First-principles data

* ordered W0.25Mo0.75S2 [#25]: GFN1-xTB (tight binding) (remark: doubtful: it relaxed to a cell whose proportions differ from the given one's by over 8%) calculated band gap 1.03 eV
* BiTaO4 [I41/amd]: TPSS (remark: doubtful: it includes the strain energy of another functional's geometry) ΔE relative to Cmmm -0.96 meV atom⁻¹
* AgAlSSe [#9]: HSE06@PBE calculated direct band gap 2.521 eV
* TlGaTe2 [#140]: PBEsol volume 29.5 A^3/atom; vs experiment: volume 30.48 Å³/atom (diffraction)
* MnFe3 [Pmm2], -1.6% biaxial strain in the (010) plane: PBE D(E) averaged from about 0.2 eV below to about 0.2 eV above E_F 1.171 states/eV per atom, mean Fermi speed 2.984 10⁵ m/s, strain energy 11.39 meV atom⁻¹, ⟨σ_∥⟩ (tension positive) -11.19 GPa
* ordered W0.5Mo0.5SSe, two-dimensional crystal: MS2 electron affinity χ 4.05 eV
* stannite-type Cu2HgGeS4, +0.75% biaxial strain in the (001) plane: HSE03 calculated direct band gap 0.837 eV; vs experiment: unstrained Cu2HgGeS4 (high-temperature orthorhombic, Pmn21): band gap 1.6 eV
* InB3N2P2 [#156]: r²SCAN D(E) averaged from about 0.2 eV below to about 0.2 eV above E_F 0.273 states/eV per atom
* LuHf2Zr [#25]: SCAN volume 23.2 A^3/atom
* Ag3In3BiSb [Pm]: LAK D(E) averaged from about 0.2 eV below to about 0.2 eV above E_F 0.402 states/eV per atom
* rutile TiO2 [P42/mnm], +1.5% biaxial strain in the (100) plane: LDA volume 10.2 A^3/atom; vs experiment: unstrained TiO2 (P42/mnm): volume 10.39 Å³/atom (diffraction)
* rocksalt InN, +0.8% uniaxial strain along [001]: rSCAN volume 12.6 A^3/atom; vs experiment: unstrained InN (P63mc): volume 15.39 Å³/atom (diffraction)
* corundum-type Ga2O3, -1.5% uniaxial strain along [1-100]: LDA m_e* 0.24 mₑ; vs experiment: Ga2O3 (alpha (corundum, rhombohedral), R-3c): electron mass 0.297 m_e (film, in the basal plane, infrared ellipsometry)
* Ti2CO2 [I-4m2], +3% uniaxial strain along [100], other dimensions held: HSE06 calculated band gap 1.86 eV
* CdSn5O6 [#8], +1.5% uniaxial strain along [100], other dimensions held: rVV10 calculated direct band gap 1.206 eV
* BaHgO2 [#166]: r²SCAN+rVV10 compression modulus 55 GPa
* CsCl-type LiAg [#221]: PW91 (remark: doubtful) mean Fermi speed 9.980 10⁵ m/s
* GeZrSi2O8 [I-4m2]: PBEsol min. optical phonon freq. at Γ (imag. as negative) -72.38 cm^-1
* SrHfP2 [#166], at 1 GPa: PBEsol D(E) averaged from about 0.2 eV below to about 0.2 eV above E_F 0.156 states/eV per atom, mean Fermi speed 6.046 10⁵ m/s
* Mo2RhPt [Pmm2], +1.6% biaxial strain in the (100) plane, other dimensions held: PBEsol ⟨d_NN⟩ 2.760 Å, minimum first-shell coordination distance d_min of Mo 2.758 Å, longest Mo bond length in the first coordination shell 2.818 Å
* ZrNb3N4 [#166], at 4 GPa: PBE volume strain ε_V -1.324 %
* ordered InSe0.5S0.5 [#187]: LDA calculated direct band gap 0.219 eV
* K2SrNiN6O12 [#202], at 4.5 GPa: PBEsol largest atomic spin magnetic moment 1.349 μB
* IrRhCu6 [P-6m2]: PBE D(E) averaged from about 0.2 eV below to about 0.2 eV above E_F 0.889 states/eV per atom